| Compound | Symmetry | Case | Functional | Remark | Result | experiment |
|---|---|---|---|---|---|---|
| ZrTiHf2O8 | Immm | - | r2SCAN | without LO-TO splitting | highest optical phonon frequency at Γ 802 cm⁻¹ | - |
| FeNbF6 | Fm-3m | - | PBEsol+SOC | - | magnetic moment 0.4 μB/atom | - |
| WRh2 | Immm | - | PET-OMat-S (machine-learned potential) | - | Voigt–Reuss–Hill shear modulus 119.8 GPa; polycrystalline Young's modulus (Hill) 311.6 GPa; ν_VRH 0.300; longitudinal sound velocity vl (polycrystalline) 5.339 km s⁻¹; aggregate shear-wave velocity VS 2.853 km s⁻¹; θD from the mean sound velocity 387.8 K | - |
| Sc2SbTe | P4/mmm | - | r2SCAN | - | mass density 5.545 g/cm³; nearest-neighbor distance averaged over all atoms 2.935 Å; a 4.160 Å; unit-cell edge length c 5.870 Å; d_min(Sc–any atom) 2.935 Å | - |
| NbAu | Pmma | - | PBEsol | - | enthalpy of formation -0.2 eV atom⁻¹ | - |
| HfSnO4 | I-4m2 | - | SevenNet-0 (machine-learned potential) | - | average volume per atom 14 Å^3/atom | - |
| hexagonal WSi2 | P6222 | - | PBEsol | - | average volume per atom 13 Å^3/atom | WSi2 (I4/mmm): volume = 13.48 Å³/atom (diffraction) |
| NiAgCu3 | Imm2 | under biaxial strain of +1.5% in the (001) plane | PBEsol | - | wavenumber of the lowest-lying optical phonon at the Brillouin zone centre (negative if imaginary) 99.65 cm⁻¹ | - |